First-principles data

Formula; Symmetry; Case; Functional; Remark; Work function [eV]; measured
N2 Ta1 W1; P-6m2, No. 187; (11-20) face, d_slab = 4.4 Å; GGA-PBEsol; -; 4.1; -
Cu2 Ni1 Pt1; Cm, No. 8; (010) face, d_slab = 4.0 Å; BLYP; -; 4.2; -
PdCoO2 delafossite; -; (11-20) face, d_slab = 4.3 Å; GGA-PBE; -; 4.7; PdCoO2 (R-3m): work function = 7.8 eV (single crystal, (0001) face, scanning tunnelling microscopy)
CoNiCu; I4mm; (110) surface, 5.2 Å film; GGA-PBE; -; 4.6; -
boron phosphide; P6_3/mmc, No. 194; sheet, thickness of 5 layers; GGA-PBEsol; -; 5.2; -
Ag2 La1 Mg1; -; (110) film, ≈10-Å-thick layer with the outermost La substituted by Pb, indices in the ordered crystal's lattice basis; r²SCAN; -; 3.7; -
CrGeTe2; Pnnm; (001) surface, 6.1 Å film; GGA-PBE; -; 4.5; -
Mo1 Ta1 W1; -; (010) film, ≈14-Å-thick layer with the outermost Mo substituted by Ti, indices in the ordered crystal's lattice basis; GGA-PBE; -; 4.6; -
ordered Mg0.25Zn0.75O; Amm2, No. 38; (010) face, d_slab = 3.8 Å; LDA; doubtful: the cell's symmetry or starting geometry may have kept it from a lower structure; 5.9; -
Bi1 Ru1 Y1; F-43m, No. 216; (110) face, d_slab = 4.7 Å; GGA-PBE; -; 3.4; -
As1 Cu1 Si1 Zr1; P4/nmm, No. 129; (100) face, d_slab = 5.5 Å; GGA-PBEsol; -; 4.6; -
BaN2; C2/c; (010) surface, 4.4 Å film; GGA-PBEsol; -; 1.8; -